At the PBE level, InGaP2 (space group P3m1) (remark: without LO-TO splitting) shows a highest-frequency Γ mode without LO–TO splitting of 352 cm⁻¹. Experimentally, InGaP2 (alloy, F-43m) has a highest zone-centre phonon of 372 cm⁻¹ (infrared transmission).

According to SevenNet-0 (machine-learned potential), Li4Pd3AuPb4 (space group C222) (remark: without LO-TO splitting) has a highest-frequency Γ mode without LO–TO splitting of 199 cm⁻¹.

At the SevenNet-0 (machine-learned potential) level, PdPt<sub>7</sub>GeSi<sub>7</sub> (space group Pm) (remark: without LO-TO splitting) shows a highest-frequency Γ mode without LO–TO splitting of 353 cm⁻¹.

According to PET-OMat-S (machine-learned potential), Ga<sub>2</sub>Al<sub>3</sub>P<sub>3</sub>As<sub>2</sub> (space group R3m) (remark: without LO-TO splitting) has a highest-frequency Γ mode without LO–TO splitting of 439 cm⁻¹.